{"compound": "Ta6IrRh", "space_group": "Pm-3", "method": "HISS+SOC", "computed bandgap [eV]": 0.00}
{"compound": "Cd4Hg2SeSTe4", "space_group": "C222", "system": "(001)-plane biaxial strain: -0.5%", "method": "CAM-B3LYP", "computed bandgap [eV]": 3.14}
{"compound": "Zn2SnGeP4", "space_group": "C2", "system": "I-4 order", "method": "HSE06", "computed bandgap [eV]": 1.95}
{"compound": "Cd3ZnSe4", "space_group": "R3m", "method": "r2SCAN", "computed bandgap [eV]": 1.09}
{"compound": "AgF2H", "space_group": "R-3m", "method": "WC", "computed bandgap [eV]": 1.48}
{"compound": "Ba2BiNbO6", "space_group": "I4/m", "measured": "Ba2BiNbO6 (double perovskite, R-3): band gap = 2.8 eV (film, 300 K, UV-vis-NIR absorption)", "method": "DD-r2SCANH", "computed bandgap [eV]": 3.70}
{"compound": "URe2", "space_group": "P63/mmc", "system": "uniaxially strained by +2% along [0001]", "method": "PBEsol", "computed bandgap [eV]": 0.00}
{"compound": "Mg2BO3F", "space_group": "R-3c", "method": "HSE06", "computed bandgap [eV]": 6.18}